Simulation summary

crystal	symmetry	system	theory	remark	result	experimental value
intermetallic VRe	P21/m	-	r2SCAN	-	lattice parameter a 2.653 Å; lattice parameter b 4.284 Å; lattice constant c 4.984 Å; D_calc 14.15 g/cm^3; mean distance to the closest neighbouring atom 2.562 Å; lattice angle β of the conventional cell 100.7 °	-
C4H4Cl2	P-1	-	LDA	doubtful: it includes the strain energy of another functional's geometry	ΔHf -0.06 eV per atom	-
CaGa2SiO6	Cc	-	HSEsol	-	calculated minimum vertical band gap 5.171 eV	-
Mo4Se6TeS	P1	-	mBEEF	-	calculated band gap 0.00 eV	-
vanadium hafnium tantalum carbide (V3Hf2Ta3C8)	P2/m	-	r2SCAN	-	ΔHf -0.75 eV per atom	-
PtGe2O4	P21/c	-	mTASK	-	median optical transition energy E_med 7.181 eV	-
CdHg5S5Se	P3m1	-	PBEsol	-	lattice parameter a 4.188 Å; lattice constant c 20.52 Å; D_calc 7.216 g/cm^3; mean distance to the closest neighbouring atom 2.554 Å	-
intermetallic Ti5Ir6Al	Immm	-	r2SCAN	-	V/N 14.6 Å³/atom	-
sodium lithium mercury telluride (NaLiHgTe2)	I-4m2	-	AM05	doubtful: the cell is unstable against strain in DFT	elastic stiffness c11 52.34 GPa; elastic stiffness c12 7.05 GPa; elastic stiffness c13 12.11 GPa; elastic stiffness c33 54.77 GPa; elastic stiffness c44 -7.68 GPa	-
hafnium titanium telluride (Hf3TiTe8)	-	nanosheet	r2SCAN	-	mean distance to the closest neighbouring atom 2.848 Å; geometric thickness (center to center of the outermost atoms) 3.522 Å; lattice parameter a 3.960 Å; lattice parameter b 13.70 Å; average Te-site bond length (3 nearest neighbors) 2.865 Å	-
Bi2Si2O7	C2/m	+1% biaxial strain parallel to (001)	evGW0@r²SCAN	-	calculated minimum vertical band gap 3.957 eV	-
NdNiBi	F-43m	-	HSE06	-	calculated band gap 0.00 eV	-
Fe2InO	I41/amd	-	BEEF-vdW	not the ground state	calculated band gap 0.00 eV	-
intermetallic VCuSn2	P4/mmm	-	r2SCAN	not the ground state; doubtful	density of states within about 0.2 eV of the Fermi energy 0.791 states/eV per atom; mean magnitude of the group velocity on the Fermi surface 4.364 10⁵ m/s; Voigt–Reuss–Hill shear modulus 21.21 GPa; Hill-averaged Young's modulus 59.63 GPa; elastic stiffness c11 138.6 GPa; elastic stiffness c12 73.42 GPa	-
α-quartz SiO2	P3221	-	non-SCC DFTB (tight binding)	-	V/N 12.3 Å³/atom	volume 12.54 Å³/atom (diffraction)
InB3N3Sb	P3m1	-	HSE06	-	density of states within about 0.2 eV of the Fermi energy 0.078 states/eV per atom	-